NbW4Mo (C2/m), at 4 GPa
functional: HSE06
remark: without LO-TO splitting
top zone-centre optical mode: 286 cm-1

NiS2 (P-3m1), on the lattice of NiSe2
functional: r2SCAN+rVV10
remark: without LO-TO splitting
top zone-centre optical mode: 332 cm-1
experimental value: unstrained NiS2 (Pa-3): highest zone-centre phonon = 490 cm⁻¹ (Raman)

MgHg4S3Te2 (R3m)
functional: PET-MAD-S 1.6 (machine-learned potential)
remark: without LO-TO splitting
top zone-centre optical mode: 286 cm-1

Zr8Co2NiPt (P422)
functional: r²SCAN
remark: without LO-TO splitting
top zone-centre optical mode: 208 cm-1

Li2Mg2TlGaO6 (C2), +1.5% biaxial strain in the (001) plane
functional: r2SCAN+D3(BJ)
remark: without LO-TO splitting
top zone-centre optical mode: 592 cm-1

FeCo2Mg4 (I4/mmm)
functional: MACE-MPA-0 (machine-learned potential)
remark: without LO-TO splitting
top zone-centre optical mode: 281 cm-1

Ti7TaC4 (R3m)
functional: HSE06
remark: without LO-TO splitting
top zone-centre optical mode: 761 cm-1

chalcopyrite CdSnP2 (I-42d), +4.5% shear strain between [001] and [100]
functional: MACE-MPA-0 (machine-learned potential)
remark: without LO-TO splitting
top zone-centre optical mode: 315 cm-1

MgAg2SnTe4 (I-4)
functional: r²SCAN
remark: without LO-TO splitting
top zone-centre optical mode: 248 cm-1

Ba2NF (R-3m), +2.4% biaxial strain in the (0001) plane, other dimensions held
functional: r²SCAN
remark: without LO-TO splitting
top zone-centre optical mode: 367 cm-1

MgPb2SnS4 (C2/m)
functional: PET-OMat-S (machine-learned potential)
remark: without LO-TO splitting
top zone-centre optical mode: 242 cm-1

Rb2NaInF6 (I4/m)
functional: LDA
remark: without LO-TO splitting
top zone-centre optical mode: 531 cm-1

ZrMoTe4 (Pmmn)
functional: rVV10
remark: without LO-TO splitting
top zone-centre optical mode: 227 cm-1

NbGa (Cmcm)
functional: r²SCAN
remark: without LO-TO splitting
top zone-centre optical mode: 301 cm-1

Mg2CdHgTe4 (I-4)
functional: PBEsol
remark: without LO-TO splitting
top zone-centre optical mode: 254 cm-1

ZrAuGe2 (P4/mmm)
functional: PET-OMAD-S (machine-learned potential)
remark: without LO-TO splitting
top zone-centre optical mode: 216 cm-1

Sn7Se2Te5 (C2/m), +3% shear strain between [100] and [010]
functional: r²SCAN
remark: doubtful: differences from other cells or methods may come from unequal k-meshes, smearings or other settings; without LO-TO splitting
top zone-centre optical mode: 130 cm-1

Mg4HgZnO6 (P-3m1)
functional: PBEsol
remark: without LO-TO splitting
top zone-centre optical mode: 629 cm-1

Al3NPAs (P3m1), +2% uniaxial strain along [1-100]
functional: r²SCAN
remark: without LO-TO splitting
top zone-centre optical mode: 718 cm-1

LiLuSTe (P3m1)
functional: HSE06
remark: without LO-TO splitting
top zone-centre optical mode: 379 cm-1

CrB4 (Immm), -1.6% uniaxial strain along [100]
functional: PBEsol
remark: without LO-TO splitting
top zone-centre optical mode: 977 cm-1

Li2PtH6 (Fm-3m)
functional: LDA
remark: without LO-TO splitting
top zone-centre optical mode: 2144 cm-1

AlVO4 (F-43m)
functional: r²SCAN
remark: without LO-TO splitting
top zone-centre optical mode: 1055 cm-1

AgGaGeSe4 (I-4)
functional: PET-OMat-S (machine-learned potential)
remark: without LO-TO splitting
top zone-centre optical mode: 258 cm-1